Simulation summary

r²SCAN predicts that the (10-10) face of Sc4RuZnGa2 (space group R-3m, No. 166) (6.7 Å film) has a specific surface energy of 1.6 J/m2.
optB88-vdW gives Zr2Ti4NbN7 (space group R-3m) (remark: doubtful: it includes the strain energy of another functional's geometry) a formation energy from the elements of -1.8 eV/atom.
r²SCAN gives a neutral Ge vacancy defect (site 1 of 3) in Pd4PtNiGe3 (space group P1, No. 1) (27-atom cell) a mean density of states in a window of roughly ±0.4 eV centred on EF of 0.384 states/eV per atom.
r²SCAN+SOC gives the (101) face of VMo2B2 (space group P4/mbm, No. 127) (6.9 Å film) a work function Φ of 3.9 eV.
r²SCAN predicts that P substituting for Te in CuInSTe (space group Cc) (1 in 8) has a cell length a of 8.238 angstrom, a b-axis length of 8.240 angstrom, a unit-cell edge length c of 7.162 angstrom, an average distance from the impurity site to the 4 nearest atoms of 2.388 angstrom and a ΔV/V (per-atom volumes) of -2.168 %.
PBEsol predicts that the (010) surface of Cu2CdSiS3Se (space group Cm) (3.9 Å film) has an electron affinity (EA) of 4.0 eV.
HSE06 gives the neutral La self-interstitial in BaLaSb (space group I4/mmm, No. 139) (30-atom cell) a mean density of states in a window of roughly ±0.4 eV centred on EF of 0.838 states/eV per atom.
PBEsol predicts that the (010) surface of KRuPb2O6 (space group P21/c) (12.5 Å film) has a mean nearest-neighbor separation of 2.040 angstrom, a film thickness measured between the outermost atomic centers of 11.11 angstrom and a minimum interatomic distance of 1.776 angstrom.
r²SCAN gives an As-on-Zn substitution in tetragonal spinel ZnV2O4 (1 in 4) (remark: not the ground state) a cell length a of 5.919 angstrom, a unit-cell edge length c of 8.621 angstrom, an average distance from the impurity site to the 4 nearest atoms of 2.021 angstrom and a ΔV/V (per-atom volumes) of 2.623 %.
PBEsol predicts that Zr2Ir2Al3Ga (space group Cm, No. 8) has a mean density of states in a window of roughly ±0.4 eV centred on EF of 0.514 states/eV per atom and an enthalpy of mixing ΔH_mix from the Cmcm end members ZrIrGa2 and ZrIrAl2 of -1.562 meV atom⁻¹.
PBEsol predicts that a neutral Rh vacancy defect in La4Rh (space group I41/amd, No. 141) (30-atom cell) has a mean density of states in a window of roughly ±0.4 eV centred on EF of 1.360 states/eV per atom.
vdW-DF3-opt2 gives a Cr-on-Co substitution in C15 NbCo2 (1 in 16) a mean density of states in a window of roughly ±0.4 eV centred on EF of 1.468 states/eV per atom.
PBEsol+DMFT gives a Cd-on-Bi substitution in MnBiNbO5 (space group P1, No. 1) (1 in 4) a largest persistent d-electron local moment in the paramagnet of 4.835 μ_B and a maximum instantaneous local moment of a d shell of 4.852 μ_B.
HSE06 gives the (10-10) face of Sc6MoAs2 (space group P-62m, No. 189) (18.8 Å film) a calculated Eg of 0.0 eV.
In the lab, undoped Al2SiO5 (Pnma) shows a band gap of 9.1 eV (single crystal, XPS valence edge plus core-level electron energy loss onset). r²SCAN predicts that a Ga-on-Al substitution (6-fold site) in sillimanite (Al2SiO5) (space group Pnma, No. 62) (1 in 8) has a calculated widest DOS gap near the Fermi level EF of 5.655 eV and a calculated energy of the lowest unoccupied state relative to the highest occupied state of 5.655 eV.
HISS+SOC predicts that the (11-20) surface of K2PbSnAs2 (space group P3m1) (10.5 Å film) has a calculated Eg of 0.9 eV.